Calculated properties

* RbAuSe (No. 63): GW (G0W0@PBE) computed band-gap energy 2.97 eV
* Cs₃H₂F (No. 71), +1.5% biaxial strain in the (001) plane, other dimensions held: DFT-HSE06 computed band-gap energy 3.76 eV
* Pb₄CdSTe₄ (No. 166), at 4 GPa: DFT-HSE06 computed band-gap energy 0.67 eV
* Be₃CdZn₃Se₇ (No. 160): DFT-HSE06 computed band-gap energy 2.32 eV
* AgGa₂Al₅ (No. 69): HSE03 computed band-gap energy 0.00 eV
* InSbS2 (P4/mmm): DFT-r2SCAN computed band-gap energy 0.00 eV
* wurtzite aluminium arsenide, +2.4% uniaxial strain along [0001]: RS-DDH computed band-gap energy 2.15 eV; vs experiment: unstrained AlAs (F-43m): band gap = 2.16 eV (298 K)
* Ir₂CoNi (No. 12), +1.5% uniaxial strain along [100], other dimensions held: DFT (LDA) computed band-gap energy 0.00 eV
* Ag₂CdSiSSe₃ (No. 8), +2% biaxial strain in the (001) plane, other dimensions held: HSE12 computed band-gap energy 1.68 eV
* ordered Al₀.₅In₀.₅Sb (No. 115): DFT-r2SCAN computed band-gap energy 0.94 eV
* Nb3CuAg (I4mm): AM05 computed band-gap energy 0.00 eV
* YCo₂P₂ (No. 139), -0.8% biaxial strain in the (100) plane: DFT-HSE06 computed band-gap energy 0.00 eV
* Sc₂ZnGeN₄ (No. 82): DFT-PBEsol computed band-gap energy 2.68 eV
* KGeO₆I (No. 149), +2.4% uniaxial strain along [1-100]: DFT-r2SCAN computed band-gap energy 3.32 eV
* SnMgSe₂ (No. 186), +0.8% uniaxial strain along [1-100]: DD-PBE0 computed band-gap energy 1.57 eV
* In₃P₂Bi (No. 119), on the lattice of In3P2Sb: PBE0 computed band-gap energy 0.60 eV
* Si₄C₃Ge (No. 121), -0.5% uniaxial strain along [110]: DFT-r2SCAN computed band-gap energy 0.37 eV
* YZrLi₂ (No. 225): DFT-PBEsol computed band-gap energy 0.00 eV
* Al₂Ge (No. 194): DFT-r2SCAN computed band-gap energy 0.00 eV
* ZrCuAl (No. 74): DFT-HSE06 computed band-gap energy 0.00 eV
* CaMgTl₂BrCl₅ (No. 1), at 1 GPa: DD-r2SCANH computed band-gap energy 5.69 eV
* Ni₂PdS₄ (No. 65), at 6 GPa: optB86b-vdW computed band-gap energy 0.00 eV
* K₂ZnSiTe₄ (No. 121): ωB97X computed band-gap energy 6.03 eV
* Sr₂TeH₂ (No. 139): DFT-HSE06 computed band-gap energy 2.37 eV
* Ag2CdS4 (I41/a): DFT-r2SCAN computed band-gap energy 0.17 eV
* GeBi₂Te₄ (No. 166): DD-RSH-CAM computed band-gap energy 0.80 eV; vs experiment: band gap = 0.18 eV
* Mg₂CdZnO₄ (No. 8), -0.5% biaxial strain in the (001) plane: DFT-HSE06 computed band-gap energy 2.97 eV
* lutetium sesquisulfide (No. 148): r2SCAN+rVV10 computed band-gap energy 2.54 eV; vs experiment: Lu2S3 (R-3c): band gap = 3.44 eV (295 K, optical absorption edge)
* ordered In₀.₅Ga₀.₅S (No. 156): TASK computed band-gap energy 2.26 eV
* K₂Sr₂AsP (No. 115), on the lattice of K2Ba2AsP: HSEsol+SOC computed band-gap energy 1.42 eV
* Cs₂Na₂Mg₄SbAs₃ (No. 107), -3.6% biaxial strain in the (001) plane: DFT-HSE06 computed band-gap energy 1.42 eV
* Ni₂AgCuIn₂ (No. 156), -3% biaxial strain in the (11-20) plane: HSEsol computed band-gap energy 0.00 eV